{"compound": "monoclinic PbMoSe3Te", "space_group": "No. 6", "method": "rev-vdW-DF2", "atomic volume [Å³ per atom]": 25.7}
{"compound": "PdTeO3", "space_group": "P21/m", "system": "+2% biaxial strain in the (001) plane, other dimensions held", "method": "GW (G₀W₀@r2SCAN)", "calculated lowest direct bandgap [eV]": 2.316, "median photon energy of the optical transitions [eV]": 6.837}
{"compound": "Cu4O3", "space_group": "I41/amd", "system": "+1.5% uniaxial strain along [100]", "measured": "Cu4O3 (I41/amd): optical gap 1.37 eV (the onset of strong absorption, above a weaker tail, at room temperature, by optical absorption, on a film)", "method": "HSE06", "remark": "doubtful", "calculated bandgap [eV]": 1.79}
{"compound": "rhombohedral Co4Ga3Al", "space_group": "No. 166", "system": "P = 3 GPa", "method": "PBEsol", "electronic DOS in a window of about ±0.2 eV centered on the Fermi energy [states/eV per atom]": 0.630}
{"compound": "orthorhombic La2Pd3Au4", "space_group": "No. 69", "system": "-3% biaxial strain parallel to (100)", "method": "PBEsol", "electronic DOS in a window of about ±0.2 eV centered on the Fermi energy [states/eV per atom]": 0.398, "energy difference ΔE with respect to the unstrained lattice [meV per atom]": 29.68, "average in-plane stress (σ_xx + σ_yy)/2 (tensile > 0) [GPa]": -8.625}
{"compound": "HfSeBr2", "space_group": "R3m", "method": "r2SCAN", "hole effective mass m_h* harmonically averaged over directions [m0]": 2.142}
{"compound": "monoclinic Y4CoPtPd", "space_group": "No. 10", "method": "HSE06", "calculated bandgap [eV]": 0.00}
{"compound": "Ta2W3", "space_group": "R-3m", "system": "-4.5% uniaxial strain along [0001], other dimensions held", "method": "LAK", "electronic DOS in a window of about ±0.2 eV centered on the Fermi energy [states/eV per atom]": 0.483}
{"compound": "monoclinic PdNiSi2", "space_group": "No. 11", "system": "P = 6 GPa", "method": "vdW-DF2", "electronic DOS in a window of about ±0.2 eV centered on the Fermi energy [states/eV per atom]": 0.353}
{"compound": "Ga2Al4P5As", "space_group": "Cm", "method": "mBJ", "hole effective mass m_h* harmonically averaged over directions [m0]": 0.385}
{"compound": "cubic potassium hexahydridosilicate", "space_group": "No. 225", "method": "PET-MAD-S 1.6 (machine-learned potential)", "G_Hill [GPa]": 11.25, "Hill Young's modulus E_H [GPa]": 28.58, "elastic constant C11 [GPa]": 33.05, "elastic constant C12 [GPa]": 14.52, "elastic constant C44 [GPa]": 12.81, "Poisson's ratio (Hill)": 0.270}
{"compound": "trigonal selenium", "space_group": "No. 152", "measured": "a = 4.36, c = 4.96 Å (γ)", "method": "HSE06+D3", "remark": "doubtful: two programs disagree under rev-vdW-DF2", "unit-cell parameter a [Å]": 4.572}
{"compound": "rock-salt NaF", "space_group": "Fm-3m", "system": "-0.8% biaxial strain in the (001) plane", "method": "PBEsol", "hole effective mass m_h* harmonically averaged over directions [m0]": 2.311, "energy difference ΔE with respect to the unstrained lattice [meV per atom]": 0.883, "average in-plane stress (σ_xx + σ_yy)/2 (tensile > 0) [GPa]": -0.996}
{"compound": "tetragonal LaCrCl2F4", "space_group": "No. 139", "system": "opposite spins on successive (001) layers", "method": "r2SCAN+rVV10", "magnetic moment [Bohr magnetons per atom]": 0.00}
{"compound": "orthorhombic MgGa2SnN4", "space_group": "No. 42", "method": "r2SCANh", "median photon energy of the optical transitions [eV]": 7.957}
{"compound": "cubic FePtPdCu", "space_group": "No. 216", "method": "PBEsol", "formation energy per atom [eV/atom]": -0.11}
{"compound": "orthorhombic Mg2Zn2S3Se", "space_group": "No. 35", "method": "GAM", "atomic volume [Å³ per atom]": 22.8}
{"compound": "trigonal TaOsAgO6", "space_group": "No. 149", "system": "+2% biaxial strain parallel to (0001)", "method": "r2SCAN", "magnetic moment [Bohr magnetons per atom]": 0.22}
{"compound": "Ca2MnBiO6", "space_group": "C2/m", "system": "-2.4% uniaxial strain along [010], other dimensions held", "method": "r2SCAN", "average nearest-neighbor distance [Å]": 2.018, "shortest O–neighbor distance in the first coordination shell [Å]": 1.892, "longest center-to-vertex distance in the O coordination polyhedron [Å]": 1.944}
{"compound": "rhombohedral Li2TlAsI6", "space_group": "No. 148", "method": "HSE06", "calculated lowest direct bandgap [eV]": 2.690, "hole effective mass m_h* harmonically averaged over directions [m0]": 0.533}
{"compound": "monoclinic RbKCuP", "space_group": "No. 11", "method": "TASK", "average electron effective mass [m0]": 0.48}
{"compound": "rhombohedral Cd2HfTiO6", "space_group": "No. 146", "system": "+3% strain applied along the [0001] axis", "method": "WC", "calculated bandgap [eV]": 2.77}
{"compound": "NiAu2", "space_group": "Cmcm", "method": "MACE-MPA-0 (machine-learned potential)", "transverse sound velocity v_t of the polycrystalline aggregate [km s⁻¹]": 1.470, "Debye temperature from elastic constants [K]": 197.5}
{"compound": "tetragonal CaZn2O3", "space_group": "No. 119", "method": "PBEsol", "G_Hill [GPa]": 24.31, "Hill Young's modulus E_H [GPa]": 68.20, "elastic constant C11 [GPa]": 186.0, "elastic constant C12 [GPa]": 74.49, "elastic constant C13 [GPa]": 107.2}
{"compound": "tetragonal Ir2ZnAl", "space_group": "No. 123", "method": "LDA", "remark": "doubtful: it includes the strain energy of another functional's geometry", "relative energy vs. Fm-3m ordering [meV per atom]": 13.07}
{"compound": "cubic Pd2MnGa", "space_group": "No. 225", "system": "P = 20 GPa", "method": "WC", "remark": "doubtful: the average over energy may be far from the value at the Fermi level itself, and can even change the other way", "electronic DOS in a window of about ±0.2 eV centered on the Fermi energy [states/eV per atom]": 0.443, "spin polarization ratio near the Fermi energy [%]": -19.99}
{"compound": "orthorhombic TiCoGeSi", "space_group": "No. 31", "method": "r2SCAN", "formation energy per atom [eV/atom]": -0.35}
{"compound": "Sn2HfF8", "space_group": "C2/m", "system": "-0.75% biaxial strain in the (001) plane", "method": "rev-vdW-DF2", "atomic volume [Å³ per atom]": 17.0}
{"compound": "rhombohedral LuSF", "space_group": "No. 166", "method": "r2SCAN", "remark": "without LO-TO splitting", "highest Γ-point phonon frequency [cm^-1]": 472}
{"compound": "monoclinic V3Pd7", "space_group": "No. 12", "system": "FM spin arrangement", "method": "PBEsol", "atomic volume [Å³ per atom]": 14.0}
{"compound": "orthorhombic Sr4Ag3Ga", "space_group": "No. 25", "system": "at the lattice parameters of Sr4Zn3Ga", "method": "r2SCAN+SOC", "electronic DOS in a window of about ±0.2 eV centered on the Fermi energy [states/eV per atom]": 0.729}
{"compound": "wurtzite ZnTe", "space_group": "P63mc", "system": "-1.6% biaxial strain in the (10-10) plane", "measured": "ZnTe (P63mc): band gap 2.3 eV (nanostructure, micro-photoluminescence of single nanowires at room temperature)", "method": "DD-r2SCANH", "calculated bandgap [eV]": 2.43}